3R-ZrCl2 by r2SCAN0 → calculated band-gap energy 2.2 eV
α-Mg by r2SCAN-L → V/N 22 Å³ per atom [expt.: volume 23.24 Å³/atom (diffraction)]
hexagonal PtPb by optB88-vdW → lattice parameter a 4.387 Å, length of lattice vector c 5.567 Å [expt.: a = 4.25, c = 5.46 Å (NiAs type (B8))]
UB4 in P4/mbm, #127 by BEEF-vdW (remark: in its own antiferromagnetic order) → net magnetic moment μ 0.0 μ_B/atom
CuFeS2 in I-42d, #122, using the r²SCAN-relaxed structure by G₀W₀@r2SCAN → calculated band-gap energy 0.8 eV [expt.: band gap 0.53 eV (chalcopyrite)]
K3Ta2AsSe11 in Cc by rev-vdW-DF2 → V/N 28 Å³ per atom [expt.: volume 27.78 Å³/atom (diffraction)]
Bi2ZnB2O7 in Pba2, #32 by HSE06+D3 → V/N 12 Å³ per atom [expt.: volume 12.13 Å³/atom (293 K, diffraction)]
demicheleite-(I) (BiSI) by r2SCAN → lattice parameter a 8.746 Å, length of lattice vector c 10.715 Å [expt.: a = 8.516, b = 4.176, c = 10.264 Å (powder, 300 K, synchrotron XRD, on the paper's own axes)]
perovskite BaZrS3 in Pnma by revPBE+D3 → static εr 66 [expt.: static permittivity 80 (distorted perovskite (GdFeO3 type), single crystal, impedance spectroscopy)]
TiCl4 in P21/c, #14 by LAK → calculated direct band gap 3.71 eV
Cu2O(SO4) in C2/m, #12 by PBEsol → enthalpy of formation -1.0 eV/atom [expt.: formation enthalpy -223.8 kcal/mol (single crystal, 298 K)]
rock salt SrSe in Fm-3m, #225 by rev-vdW-DF2 → incompressibility 44 GPa [expt.: bulk modulus 43 GPa (NaCl type, mean cation polyhedral modulus, equals crystal's by symmetry)]
chalcopyrite MgSiP2, using the r²SCAN-relaxed structure by PBE0 → calculated direct band gap 2.67 eV [expt.: band gap 2.34 eV (chalcopyrite, UV-vis-NIR transmittance)]
beta-Ag2MoO4 by r2SCAN0 (remark: without LO-TO splitting) → highest-frequency Γ mode without LO–TO splitting 937 cm^-1 [expt.: highest zone-centre phonon 873 cm⁻¹ (powder, micro-Raman)]
low-temperature argyrodite Ag8SnSe6 by LAK (remark: it relaxed far from the starting structure) → V/N 25 Å³ per atom [expt.: volume 22.80 Å³/atom (diffraction)]
RbCu2VS4 in Ama2, #40, using the r²SCAN-relaxed structure by an optimally tuned hybrid with spin-orbit coupling → calculated direct band gap 2.62 eV [expt.: band gap 1.45 eV (optical measurement)]
CsBiGeS4 in P21/c, #14 by optB88-vdW → lattice parameter a 6.607 Å, cell length b 6.883 Å, length of lattice vector c 19.059 Å, lattice angle β 111.97 deg
HfAu2 in I4/mmm, #139 by BEEF-vdW → enthalpy of formation -0.5 eV/atom
Pd2Ga in Pnma, #62 by rVV10 → V/N 15 Å³ per atom [expt.: volume 14.54 Å³/atom (diffraction)]
Co3O4 in Fd-3m by LAK → enthalpy of formation -1.5 eV/atom [expt.: formation enthalpy -892 kJ/mol (cubic)]
Cs2ZnGe3S8 in P21/c by r2SCAN+rVV10 (remark: it relaxed far from the starting structure) → enthalpy of formation -0.9 eV/atom
ThSi2-type BaGe2 by SCAN → enthalpy of formation -0.6 eV/atom
hambergite (Be2(BO3)(OH)) by PBEsol (remark: of the electrons alone, at long wavelengths) → refractive index (RI) 1.64, birefringence magnitude 0.0839 [expt.: refractive index 1.5873 (hambergite, orthorhombic, at 589 nm, biaxial crystal), size of the birefringence 0.072 (hambergite, single crystal, at 589 nm)]
TmNi2B2C in I4/mmm, #139 by r2SCAN → V/N 10 Å³ per atom